Bi2O2Se (space group I4/mmm) by TM → mean atomic volume 18.4 Å3/atom [measured: volume 18.49 Å³/atom (diffraction)]
Mg4Nb2O9 (space group P63/m) by r²SCAN+D3(BJ) → mean atomic volume 10.9 Å3/atom [measured: Mg4Nb2O9 (P-3c1): volume 10.79 Å³/atom (diffraction)]